Calculated properties

## alpha-cadmium sulfate, (100) slab, d_slab = 13.2 Å
hybrid DFT (HSE06) results
calculated smallest direct gap: 4.948 eV

## HfSnO4 [Cmmm], (010) surface, 13.6 Å film
DFT-LDA results
calculated smallest direct gap: 1.663 eV

## indium(I) iodide [No. 63], 2D sheet, number of layers: 1
DFT (r2SCAN) results
calculated smallest direct gap: 2.616 eV

## chalcostibite copper antimony disulfide
hybrid DFT (HSE06) results
calculated smallest direct gap: 1.710 eV
measured: smallest direct gap = 1.45 eV (powder, diffuse reflectance)